{"formula": "L12 Fe₃Ga", "expt.": "volume 12.67 Å³/atom (diffraction)", "xc": "PBEsol", "volume [Å3/atom]": 11.7}
{"formula": "GdBiO₃", "sg": "No. 8", "xc": "PBEsol", "volume [Å3/atom]": 16.9}
{"formula": "YPd₂Si₂", "sg": "No. 139", "xc": "PBEsol", "volume [Å3/atom]": 16.6}
{"formula": "HfCoSi2", "sg": "Cmcm", "xc": "PBEsol", "volume [Å3/atom]": 14.1}
{"formula": "TaNbVGe₂", "sg": "No. 26", "xc": "PBEsol", "volume [Å3/atom]": 15.5}
{"formula": "YNi₄Ga₂Al", "sg": "No. 166", "xc": "PET-OMat-S (machine-learned potential)", "volume [Å3/atom]": 14.5}
{"formula": "L12 Co₃Pd", "xc": "EAM (force field)", "volume [Å3/atom]": 12.3}
{"formula": "Hf3ZrPd2", "sg": "P4mm", "xc": "PET-OMAD-S (machine-learned potential)", "volume [Å3/atom]": 19.0}
{"formula": "InAl₃P₂As₂", "sg": "No. 160", "xc": "MACE-MPA-0+D3(BJ) (machine-learned potential)", "volume [Å3/atom]": 22.6}
{"formula": "cerium disilicide (CeSi₂)", "sg": "No. 141", "xc": "r2SCAN", "volume [Å3/atom]": 19.8}
{"formula": "Mg₂ZnSi", "sg": "No. 38", "xc": "PBEsol", "volume [Å3/atom]": 18.5}
{"formula": "Ba₂CaTcO₆", "sg": "No. 87", "xc": "SevenNet-0 (machine-learned potential)", "volume [Å3/atom]": 15.2}